{"compound": "GaNbO4 (gallium orthoniobate)", "space_group": "I-4, #82", "expt.": "GaNbO4 (C2): volume 12.59 Å³/atom (diffraction)", "method": "r²SCAN", "volume [Å³/atom]": 24.9}